* ordered Al0.5Ga0.5N (P3m1), SL with (m, n) = (4, 4): DFT-PBE calculated band gap E_g 2.3 eV
* ordered Hf0.5Ti0.5O2 (I-4m2), SL with (m, n) = (1, 1): SevenNet-l3i5 (machine-learned potential) average volume per atom 13 Å³/atom
* WTe2, 2D form, bilayer, 180° twist, Te on top of W: TPSS VBM depth below vacuum 4.7 eV
* ScLuO3 (P3m1): PBEsol0 calculated band gap E_g 6.1 eV
* BP, 2D form, parallel bilayer, B-on-B stacking: rev-vdW-DF2 interlayer binding energy of the bilayer 0.210 J m-2
* ordered Mg0.25Cd0.25Zn0.5O (P4/mmm), SL with (m, n) = (1, 1): SevenNet-l3i5 (machine-learned potential) stiffness matrix element C44 59.98 GPa
* MnFeNi2 (I4/mmm): DFT-r2SCAN net magnetic moment μ 2.1 μB/atom
* ordered Hg0.5Zn0.5S (R3m): DFT-PBE E_form -0.4 eV per atom
* ordered Ta0.5Nb0.5As0.5P0.5 (Imm2), SL with (m, n) = (1, 1): DFT-PBEsol calculated band gap E_g 0.0 eV
* ordered In0.75Ga0.25Se0.5S0.5 (P3m1): optB86b-vdW (remark: doubtful: it includes the strain energy of another functional's geometry) E_form -0.6 eV per atom
* GeSiO4 (P21): DFT-PBE calculated band gap E_g 4.0 eV
* ordered Mg0.5Cd0.5Te (P-4m2): HSE06@PBE calculated band gap E_g 2.3 eV
* half-Heusler MgCuSn: DFT-PBEsol density of states within about 0.4 eV of the Fermi energy 0.337 states/eV per atom
* Al2AsPS4Se4 (P-4), SL with (m, n) = (2, 2): PBE+D3(BJ) average volume per atom 25 Å³/atom
* PdCl2 (R-3m): LDA (VWN) (remark: doubtful) density of states within about 0.4 eV of the Fermi energy 1.505 states/eV per atom
* ZnSnSbAs (P-4), SL with (m, n) = (2, 2): PET-MAD-S 1.6 (machine-learned potential) compression modulus 51 GPa
* CrPI, 2D form, parallel-stacked bilayer, P on top of Cr: rSCAN net magnetic moment μ 0.7 μB/atom
* ordered Zr0.5Ti0.5Si0.5Ge0.5 (Pm): PET-OMAD-S (machine-learned potential) average volume per atom 16 Å³/atom
* TaAs2 (C2/m): DFT-PBE E_form -0.5 eV per atom
* SnSeTe, sheet, two layers, turned 180°, Te over Te: DFT-PBE density of states within about 0.2 eV of the Fermi energy 0.283 states/eV per atom
* HfTiCN (C2/m), 1 + 1 superlattice: DFT (LDA) (remark: doubtful: it includes the strain energy of another functional's geometry) E_form -1.6 eV per atom
* InGaAsP (Pmm2): HSE06@PBE calculated band gap E_g 1.0 eV
* CuAu-ordered GaP0.5As0.5: GLLB-SC calculated band gap E_g 1.9 eV; vs lab value: GaP0.5As0.5 (alloy, F-43m): band gap = 2.0 eV (300 K)
* ordered Cd0.25Zn0.75Se0.5Te0.5 (P3m1): Stillinger-Weber (force field) average volume per atom 27 Å³/atom